Calculated properties

Compound  Space group  Case  Functional  Cell volume per atom [Å³/atom]  observed
orthorhombic C4H6I2N2Zn  No. 63  external pressure of 0.5 GPa  DFT (LDA)  15  C4H6I2N2Zn (Cmcm) at ambient pressure: volume = 17.37 Å³/atom (220 K, diffraction)